formula, symmetry, case, theory, remark, result, lab value
h-ZrRuAs, -, -, r²SCAN, -, lattice parameter a 6.592 Å; c-axis lattice parameter 3.923 Å, "a = 6.586, c = 3.891 Å"
one HCl molecule on free-standing monolayer h-BN with a ten-atom hole (two fused rings) whose 8 rim atoms each carry one H, -, "the relaxed defect's two sides differ, and one is called the upper", rev-vdW-DF2 on r2SCAN+rVV10 geometries, "r2SCAN+rVV10 missed its lab check on the few such cases measured; partly strain, at r2SCAN+rVV10's lattice constant", permeation transition-state energy relative to the gas phase 0.116 eV; barrier to pass through the sheet from its physisorption well on the upper side 0.36 eV, -
gaseous MnI3, -, -, PBE0-D3(BJ), -, shortest Mn-I bond in the coordination sphere of the central atom 2.523 Å; longest center-to-ligand Mn-I distance 2.623 Å; intrinsic atomic orbital (IAO) charge of the central Mn atom 1.13 e; net Bader charge on the Mn center 1.14 e, -
rutile TiO2 with 2 Sc for Ti and 2 Ta for Ti in 8 formula units, -, "lowest arrangement found, stress-free, space group Imma, the ideal rutile cell's axes a ≤ b", r2SCAN+rVV10, this method missed its lab check; functionals disagree on whether it's polar; undoped rutile TiO2 comes out much too soft, soft-mode frequency (E ∥ a) 113 cm^-1; soft-mode frequency along the b axis 113 cm^-1; soft-mode wavenumber along c 29 cm^-1; a-axis soft-mode contribution normalized to the a-axis ionic dielectric constant 0.12; soft-mode fraction of the ionic dielectric constant along b 0.12; relative contribution of the soft mode to the lattice dielectric constant along c 0.97, -
rutile SnO₂, No. 136, W interstitial (Wᵢ), HSE, this charge state isn't settled, "r_min(W–O), charge state q = +4 1.85 Å; r_min(W–O), charge state q = +3 1.92 Å", -
amorphous InGaZnO4, -, "H atom (of a hydroxyl; nearest O at 0.978 and 1.81 Å; its O has Zn at 2.00 Å (which has 4 O), Zn at 2.03 Å (4 O), Zn at 2.04 Å (4 O)) at interstitial H (charge +1; as a hydroxyl; nearest metals Zn at 2.3 Å, Zn at 2.6 Å, Zn at 2.6 Å, Zn at 2.7 Å and Ga at 2.8 Å)", r²SCAN, "such values missed their lab check, which had only other elements; a learned potential made the glass", C_Q(²H) 0.251 MHz; quadrupolar asymmetry parameter η_Q 0.04, -
monoclinic (P21/c) Hf₀.₅Zr₀.₅O₂ with Al on 12.5% and Ge on 6.25% of cation sites and compensating vacancies on 3.12% of O sites, -, "stress-free, one quasi-random Hf13Zr13Al4Ge2O62 cell", r2SCAN+rVV10, not checked against measurements, bulk modulus K (VRH) 180 GPa; G_VRH 78 GPa, -
gas-phase dissociative ionization e⁻ + n-C6H14 → CH3CH2CH2CH2CH2 + CH3⁺ + 2 e⁻, -, parent molecule: hexane, r2SCAN-D4//ωB97X-D3(BJ), -, 0 K thermochemical limit for the reaction 13.56 eV, -
Si₂₇C₁₈O₄₅H₅₄ supercell representing low-k OSG (SiCOH) with 2 terminal methyls per 3 Si, -, "reaction Si-CH3 + H2O → Si-OH + CH4 of one molecule with one Si-CH3 bond, at one 1.83 Å bond picked for a low transition state, with the attacked Si bonded to 3 O and 1 C, and the leaving C to 3 H and 1 Si at angles of 110°, 111° and 113° to the bond, in the product", r2SCAN+rVV10, the glass is a bond-switching model, q_Bader(attacked Si) 3.26 e; AIM charge on the oxygen atom from the reactant molecule -1.48 e, -
the reaction Ru(EtCp)(dmpd)(g) + 28 N2O(g) → Ru(s) + 14 CO2(g) + 10 H2(g) + 28 N2(g), -, "dmpd: 2,4-dimethylpentadienyl", RPBE//rev-vdW-DF2, "this method missed its lab check, putting depositions too far uphill", reaction energy without zero-point or thermal corrections -65.03 eV; Gibbs free energy change at 200 °C for gaseous reactants and products each at 1 bar -83.37 eV; Gibbs free energy change at 300 °C for gaseous reactants and products each at 1 bar -86.56 eV; Gibbs free energy change at 400 °C for gaseous reactants and products each at 1 bar -89.82 eV, -
amorphous In-Ga-Zn oxide (In:Ga:Zn = 10:1:1), -, "O atom (of a hydroxyl; neighbours Zn at 2.12 Å (which has 4 O), In at 2.19 Å (5 O), In at 2.20 Å (6 O); H at 0.982 Å; 0.98 Å from the defect) at interstitial H (charge +1; as a hydroxyl; nearest metals In at 2.5 Å, In at 2.6 Å, Zn at 2.8 Å, In at 3.1 Å and Ga at 3.3 Å)", HSE06 ΔSCF on r2SCAN geometries, "a learned potential made the glass; without the cell's charged background, about 0.2 eV higher per unit of positive charge", O 1s core-level shift (CLS) from the mean O binding energy in the pristine film 2.24 eV, -
"TaN(100) (cubic, clean, distorted)", -, "I atom (in H2ISi; bonded to Si, and to Ta of the surface) of reacted SiH2I2 (split into H2ISi (on Ta) and I (on Ta)), coverage 0.65 per nm²", PBEsol ΔSCF on r2SCAN+rVV10 geometries, "not checked against measurements; the thin slab distorts; the surface is metastable, as it has a lower form; the slab is probably too thin, so it may be 0.4 eV off; other products may be lower", I 3d5/2 binding energy shift relative to I bonded to Si in gas-phase SiH₂I₂ (work function of the adsorbate-free surface added) -2.86 eV, -
"bond-breaking step CNC(CH₃)NC* → CNC(CH₂)NC* + H* on oxygen-precovered rhodium (111), 9.9 O nm⁻²", -, 1.01 nm² cell, harmonic transition-state theory on optB88-vdW//rev-vdW-DF2, "the same calculation in rev-vdW-DF2 missed its lab check on clean surfaces' barriers; the layer rearranges into a higher form than its reference, and a lower one may exist; the search may have missed a lower arrangement of the layer", "200 °C forward rate constant, log10(k/s⁻¹) -10.8; 300 °C forward rate constant, log10(k/s⁻¹) -6.8; 400 °C forward rate constant, log10(k/s⁻¹) -4.0; log10 of the reverse rate coefficient in s⁻¹ per surface site at 300 °C, for unit coverages of the reacting species 2.3", -
gas-phase ion-pair formation e⁻ + GeH2Me → GeH2⁺ (as loosely held pieces) + CH3⁻ + e⁻, -, -, PBE0-D3(BJ)//ωB97X-D3(BJ), not checked against measurements, 0 K thermochemical limit for the reaction 11.10 eV, -
gas-phase reaction ZrH₂Cl⁻ → ZrH₂ + Cl⁻, -, -, ωB97M-V//ωB97X-D3(BJ), not checked against measurements; a ground state's spin is unsure, dissociation energy (T = 0 K) 2.82 eV, -
"single Y atom on S-deficient freestanding monolayer 1H-NbS₂, one S atom removed from the top surface", -, where it lands from above, rev-vdW-DF2, -, Bader charge on the Y atom 1.50 e; Hirshfeld spin moment of Y 0.00 Bohr magnetons; total magnetization 0 Bohr magnetons; r_min(Y–S) 2.59 Å; r_min(Y–Nb) 3.10 Å, -
reaction AlCl₃(CO)(g) + e⁻ → AlCl₂(CO)⁺(g) + Cl(g) + 2e⁻, -, -, B2GP-PLYP-D3(BJ)//ωB97X-D3(BJ), not checked against measurements, 0 K thermochemical limit for the reaction 12.02 eV, -
gas-phase dissociative ionization e⁻ + FeCp(NH2) → FeCp⁺ + NH2 + 2 e⁻, -, -, PBE0-D3(BJ)//ωB97X-D3(BJ), not checked against measurements, 0 K thermochemical limit for the reaction 10.15 eV, -
shorted metal-ferroelectric-metal structure of Pca2_1 Hf₀.₅Zr₀.₅O₂(001) with W(110) as top and bottom electrodes, -, "8 cation planes thick, ordered alloy, bcc W strained to fit the film, abrupt single-domain model, polarization counted from cubic fluorite, with 1 O removed for each outermost cation at its top interface, polarized toward the top interface", PBEsol on r2SCAN+rVV10 geometries, the same calculation in HSE06 missed its lab check, n-type Schottky barrier with polarisation pointing away from the interface 1.15 eV; Schottky barrier for electrons Φ_Bn (P toward the contact) 0.38 eV; hole barrier height for polarization directed away from the interface 2.86 eV; hole barrier height for polarization directed toward the interface 3.63 eV, -
gas-phase ion-pair formation e⁻ + Si(nPr)F3 → SiF3⁻ + nPr⁺ (rearranged) + e⁻, -, -, CCSD(T)//ωB97X-D3(BJ), not checked against measurements, 0 K thermochemical limit for the reaction 9.12 eV, -
Cu₂O(100) with 5.6 bridging OH per 100 Å² (model for the native oxide on copper), -, "MoCl5 adsorbed on a full inhibitor layer of bis(dimethylamino)dimethylsilane (bound by SiMe2(NMe2)2 + H* → SiC4H12N* + C2H7N; 1.4 per nm²), 1.43 nm² cell", transition-state theory on HSE06-D3(BJ)//r2SCAN+rVV10, not checked against measurements; its electronic state is in doubt; with estimated vibrations, activation energy for molecular desorption from the Arrhenius equation at 400 °C 2.13 eV; base-10 logarithm of the rate constant for desorption of the intact molecule in s⁻¹ at 250 °C -3.6; base-10 logarithm of the rate constant for desorption of the intact molecule in s⁻¹ at 400 °C 1.0; base-10 logarithm of the rate constant for desorption of the intact molecule in s⁻¹ at 550 °C 3.9, -
gaseous Rh(NH2)2⁻, -, "triplet, anion of: diamidorhodium", B2GP-PLYP-D3(BJ)//ωB97X-D3(BJ), "the singlet is spin-contaminated, so the true gap may differ much; a ground state's spin is unsure", S–T gap E_singlet − E_triplet (without ZPVE) 0.08 eV, -
reaction 2 NH2* → NH3* + NH* on N/Ti-terminated TiN(100), -, -, optB88-vdW//rev-vdW-DF2, the same calculation in rev-vdW-DF2 missed its lab check; the top lies below the separated reactants or products, activation energy E_a (reference: reactants adsorbed separately) 0.40 eV, -
the reaction CCCHCHCC* → CCCHCCC* + H* on Mo(321), -, -, RPBE//rev-vdW-DF2, not checked against measurements, reaction energy for separately adsorbed reactants and products 0.23 eV, -